r²SCAN-L gives Al4NSb3 [I-42m] (+3% strain applied along the [110] axis) a mean atomic volume of 23 Å3/atom.
rVV10 gives HgTlF6 [P-1] a ΔHf of -1.5 eV per atom.
HISS predicts that HfSn3Zr4P2 [Fmmm] has an average DOS within approximately ±0.2 eV of the Fermi level of 0.593 states/eV per atom.
PET-MAD-S 1.6+D3(BJ) (machine-learned potential) gives Ba3W2O9 [R-3m] a mean atomic volume of 14 Å3/atom. Experiment gives Ba3W2O9 (R-3c) a volume of 14.77 Å³/atom (diffraction).
DFT (PBEsol) gives calcium pyroantimonate [P-1] (remark: without LO-TO splitting) an ω_max(Γ) of 766 1/cm.
optB88-vdW gives ZrTiSe4 [P2/m] an average DOS within approximately ±0.2 eV of the Fermi level of 0.207 states/eV per atom.
DFT (PBEsol) predicts that scandium(III) sulfide [C2/m] (remark: doubtful) has an ε∞ (isotropic average) of 8.490 and an isotropically averaged refractive index n(λ → ∞) of 2.914.
rVV10 predicts that CoPtSe4 [P2/m] (-3% strain applied along the [010] axis) has a mean atomic volume of 20 Å3/atom.
DFT (r2SCAN) predicts that Cd3Zn2SeTe4 [R3m] has a mean atomic volume of 31 Å3/atom.
hybrid DFT (HSE06) predicts that HfTiMnIr [P4mm] has a bulk elastic modulus of 214 GPa.
DFT (PBEsol) predicts that ZrOTe [P4/nmm] has a bulk elastic modulus of 51 GPa.
hybrid DFT (HSE06) gives CsNa4H5 [C2/m] a calculated bandgap of 3.6 eV.
PET-OMat-S (machine-learned potential) gives ScTiFe4 [F-43m] a lowest Γ-point phonon frequency excluding acoustic modes (imaginary reported as negative) of 184.4 1/cm.
rigid-ion Morse (force field) predicts that Sr2ZrTiO6 [C2/m] ((001) biaxial strain, ε = -0.8%) has an E(ε) − E(0) of 1.686 meV atom⁻¹ and a mean biaxial stress (tension positive) of -2.550 GPa.
DFT (PBEsol) gives Ba2NiPdO6 [P3m1] a ΔHf of -1.7 eV per atom.
DFT (PBEsol) gives Pb3InO [Pm-3m] a bulk elastic modulus of 60 GPa.
r²SCAN-L predicts that Ta2Nb2Ru [I4/mmm] has an average DOS within approximately ±0.2 eV of the Fermi level of 0.607 states/eV per atom.
hybrid DFT (HSE06) predicts that MgCd3S2Se2 [Pm] has a ΔHf of -0.9 eV per atom.
DFT (PBEsol) predicts that TiVSi [P4/nmm] (uniaxial [100] strain of +2%, laterally clamped) (remark: without LO-TO splitting) has an ω_max(Γ) of 406 1/cm.
DFT (LDA) gives TiMoSi2C4 [P3m1] (at 4 GPa) an average DOS within approximately ±0.2 eV of the Fermi level of 0.264 states/eV per atom.
hybrid DFT (HSE06) gives Pt6CdAg3 [Pm] ((010) biaxial strain, ε = +0.75%) a calculated bandgap of 0.0 eV.
DFT (r2SCAN) predicts that Rb2AsCl5 [I4mm] has a ΔHf of -1.6 eV per atom.
DFT (r2SCAN) gives AgCaYF6 [P3] (remark: doubtful) a mh* (harmonic average over directions) of 7.001 m₀.
DFT (r2SCAN) gives Sc3HfTi2P6 [C2/m] a density ρ of 4.724 g cm⁻³, an average nearest-neighbour interatomic distance of 2.560 angstrom, an a of 6.332 angstrom, a unit-cell parameter b of 10.96 angstrom, a lattice parameter c of 6.385 angstrom and a conventional unit-cell parameter β of 109.4 °.